1. BaYPt2P2 in P-3m1: r2SCAN+D3(BJ)-ATM+SOC volume 21.3 Å³/atom
2. YWO4 in Cmmm: GGA-PBEsol volume 12.8 Å³/atom
3. Fe5Sb4 in Imm2: PET-OMat-S (machine-learned potential) volume 16.6 Å³/atom
4. Sc4MnCrCo6 in C2/m: GGA-PBEsol volume 13.3 Å³/atom
5. V5Mo2 in C2/m: PET-OMat-S (machine-learned potential) volume 14.1 Å³/atom
6. FeCu8 in I4/mmm: MACE-MPA-0 (machine-learned potential) (remark: not the ground state) volume 12.1 Å³/atom
7. BeZnS2 in Pmn2_1: GGA-PBEsol volume 16.6 Å³/atom
8. antiperovskite Mn4N in Pm-3m: BEEF-vdW volume 11.7 Å³/atom; vs lab value: volume = 11.57 Å³/atom (diffraction)
9. SrCaPd2Ag2 in Imm2: HSE volume 21.5 Å³/atom
10. YUBi2 in P4/mmm: GGA-PBEsol volume 30.3 Å³/atom
11. V2AgGa in P2_1/m: r²SCAN volume 14.7 Å³/atom
12. CaRu2O6 in P-31m: GGA-PBEsol volume 12.4 Å³/atom
13. Ba4Pb2Bi5 in P2/m: HISS volume 38.7 Å³/atom
14. MgGeAsP in I2_12_12_1: PET-OMAD-S (machine-learned potential) volume 23.2 Å³/atom
15. Na2CN2 in C2/m: r2SCAN+D3(BJ) volume 12.5 Å³/atom
16. PbCO2Cl in C2/m: GGA-PBEsol volume 16.1 Å³/atom